DFT results

With PBE0, we obtain for Al2NP in P3m1 (P = 5 GPa) a calculated electronic band gap of 1.23 eV. With PBEsol+D3, we obtain for AlB3N3P in Pmm2 (at 3 GPa) (remark: doubtful) a directionally averaged hole effective mass (harmonic mean) of 0.453 m_e. With r²SCAN+rVV10, we obtain for chromium nitride in I4/mmm a volume of 8.9 Å³ per atom. Measurements on CrN (Fm-3m) find a volume of 8.92 Å³/atom (diffraction). With GGA-PBEsol, we obtain for AlGaIn2O6 in R3 (+2% uniaxial strain parallel to [0001]) a cell parameter a of 5.182 angstrom, a c-axis lattice parameter of 13.85 angstrom, a mass per unit volume of 6.533 g/cm^3, a nearest-neighbor distance averaged over all atoms of 1.959 angstrom, a min. Al–1NN distance of 1.896 angstrom and a maximum distance from Al to its first-shell neighbors of 2.009 angstrom.